DFT results

At the revPBE level, L12 LuPd3 shows an electronic DOS in a window of about ±0.2 eV centered on the Fermi energy of 0.536 states/eV per atom and a mean Fermi speed of 4.326 10⁵ m/s.
At the AM05 level, BiTiO3 (space group R3m, No. 160) (constrained to the BiAlO3 lattice) shows a calculated band gap of 0.0 eV.
According to SevenNet-l3i5 (machine-learned potential), Ba2CdB6O12 (space group R-3, No. 148) has an atomic volume of 13 A^3/atom.
At the HSE06@PBE level, SnOS (space group P213, No. 198) shows a calculated direct gap Eg,dir of 1.156 eV.
According to r2SCAN, Al3PAs2 (space group Imm2) (-1.5% uniaxial strain along [010], other dimensions held) has a reciprocal of the direction-averaged inverse hole effective mass of 0.304 m_0.
According to PBEsol, K6Si2O7 (space group P21/c) has an atomic volume of 17 A^3/atom. In the lab, it shows a volume of 17.05 Å³/atom (diffraction).
At the PBE level, Co2Cu (space group P-3m1, No. 164) shows a frequency of the lowest Γ-point optical mode (negative values denote imaginary frequencies) of 98.61 cm-1.
At the PET-MAD-S 1.6 (machine-learned potential) level, 27R-carborundum (+3% biaxial strain parallel to (0001)) shows an atomic volume of 11 A^3/atom. In experiments on unstrained SiC (27-layer polytype, R3m), the volume is 10.34 Å³/atom (diffraction).